Compound & Space group & System & Method & Remark & Result & experiment \\
\hline
Np3Te4 & I-43d & - & r2SCAN meta-GGA & - & highest spin moment of any atom 4.038 μB & - \\
MnSe2Te4W2 & P3m1 & - & PBEsol+SOC & not the ground state & highest spin moment of any atom 2.930 μB; maximum absolute local orbital moment 0.068 μB & - \\
NaHoO2 & R-3m & - & r2SCAN meta-GGA & - & highest spin moment of any atom 3.934 μB & - \\
Mn2RuSn & F-43m & up-down-up-down spin configuration & DFT (PBEsol) & - & highest spin moment of any atom 2.982 μB & - \\
BeMnO2 & I-42d & - & HSE06 hybrid DFT & not the ground state & highest spin moment of any atom 4.520 μB & - \\
BrCl2CuIRb2 & Amm2 & - & revTPSS & not the ground state; doubtful: the run may have ended in a false, metastable or unconverged electronic or spin state & highest spin moment of any atom 0.000 μB & - \\
vanadium(II) selenide & P63/mmc & under biaxial strain of +2.4% in the (10-10) plane, other dimensions fixed & r2SCAN meta-GGA & not the ground state & highest spin moment of any atom 2.744 μB; ⟨σ_∥⟩ (tension positive) 4.180 GPa & - \\
nickel(II) metaborate & C2/c & 90° spin-spiral state & HSE06 hybrid DFT & - & highest spin moment of any atom 1.738 μB; magnetic energy difference E − E(FM start) 0.232 meV per Ni atom & - \\
Au2Ni2O6Te & C2/m & - & r2SCAN meta-GGA & not the ground state & highest spin moment of any atom 1.629 μB & - \\
K2MnI6 & Fm-3m & - & optB86b-vdW & - & highest spin moment of any atom 3.280 μB & - \\
MnSnTe4Tl2 & I-42m & - & BLYP & - & highest spin moment of any atom 4.489 μB & - \\
Ruddlesden–Popper Sr3V2O7 & I4/mmm & - & HSE06 hybrid DFT & - & highest spin moment of any atom 1.064 μB & - \\
CaFe3O4 & Pm-3m & magnetic moments in a 120° arrangement & HSEsol & - & highest spin moment of any atom 3.515 μB & - \\
Ba3NiNb2O9 & P-3m1 & -0.75% uniaxial strain along [11-20] & HSE06 hybrid DFT & - & highest spin moment of any atom 1.744 μB & unstrained Ba3NiNb2O9 (P-3m1): ordered moment = 1.81 μB (for Ni, 2 K, neutron powder diffraction) \\
C8H20AsLiO4 & C2/c & pressure: 9 GPa & r²SCAN+D3(BJ) & doubtful: the result may have an error that comes from the set-up or the analysis & highest spin moment of any atom 0.817 μB & - \\
C6H18Cr2N12 & R-3 & [1-100] axis strained uniaxially by +1.6% & r²SCAN0 & - & highest spin moment of any atom 2.741 μB & - \\
potassium trifluoromanganate & I4/mcm & [001] axis strained uniaxially by -1.5% & PBEsol+U & not the ground state & highest spin moment of any atom 4.665 μB & unstrained KMnF3 (Pnma): ordered moment = 4.8 μB (for Mn, 10 K, neutron powder diffraction) \\
double perovskite barium erbium niobate & - & - & r2SCAN meta-GGA & - & highest spin moment of any atom 2.852 μB & - \\
BaFeO6Se & P312 & - & WC & - & highest spin moment of any atom 1.754 μB & - \\
F6SrV & R-3m & lattice parameters set to BaVF6 values & HSE06 hybrid DFT & - & highest spin moment of any atom 0.959 μB & - \\
CdMnNbO6Zn & P1 & AFM, alternating (010) planes & r2SCAN meta-GGA & - & highest spin moment of any atom 3.380 μB; energy relative to the FM-initialized state -3.56 meV per Mn atom & - \\
S4Se2TiV2 & P3m1 & - & HSE06 hybrid DFT & - & highest spin moment of any atom 1.166 μB & - \\
O6TiY3 & R3 & - & r²SCAN+D3(BJ)-ATM & - & highest spin moment of any atom 0.723 μB & - \\
L12 MnPt3 & Pm-3m & AFM ↑↑↓↓ & DFT (PBEsol) & - & highest spin moment of any atom 3.640 μB; density of states within about 0.4 eV of the Fermi energy 0.843 states/eV per atom & MnPt3 (Cu3Au type, Pm-3m): ordered moment = 3.6 μB (for Mn, 77 K, neutron diffraction and magnetization) \\
In2CuMnS4 & Amm2 & - & HSE06 hybrid DFT & - & highest spin moment of any atom 4.285 μB & - \\
Fe2Pd2Pt3 & C2/m & uud state & WC & - & highest spin moment of any atom 2.977 μB; total energy with respect to the ferromagnetically initialised state 149.3 meV per Fe atom & - \\
KCuMnCl6 & P312 & - & PBEsol+SOC & - & highest spin moment of any atom 3.636 μB; maximum absolute local orbital moment 0.052 μB & - \\
Ba3Tb2O5Cl2 & I4/mmm & +2.4% biaxial strain in the (110) plane & r2SCAN meta-GGA & - & highest spin moment of any atom 5.835 μB & - \\
K2MnS2 & Ibam & - & LAK & - & highest spin moment of any atom 4.366 μB & ordered moment = 2.279 μB (orthorhombic K2MnS2 type, single crystal, for Mn, 4 K, single-crystal neutron diffraction) \\
RbFeO6I & P312 & - & BLYP & - & highest spin moment of any atom 1.655 μB & - \\
Cr2NiO6Sn & R3 & (11-20) in-plane biaxial strain of +1.5% & DFT (PBEsol) & - & highest spin moment of any atom 2.806 μB; energy relative to the unstrained structure 4.160 meV atom⁻¹; ⟨σ_∥⟩ (tension positive) 4.520 GPa & - \\
H6MnNaRb2 & P-3m1 & - & AM05 & - & highest spin moment of any atom 2.082 μB & - \\